DFT results

We ran r2SCAN+rVV10 on Ag2GaSnTe4 (space group No. 42) and found that its average volume per atom is 32.4 A^3/atom. When NSbSr4Te (space group No. 63) is calculated with r2SCAN+rVV10, the average volume per atom is 30.9 A^3/atom. We ran r2SCAN meta-GGA on BaIn2MgSn (space group No. 44) and found that its average volume per atom is 29.9 A^3/atom. We ran r2SCAN+rVV10 on CuHAsO4·H2O (space group P-1) and found that its average volume per atom is 9.9 A^3/atom. When it is measured, the volume is 10.14 Å³/atom (diffraction).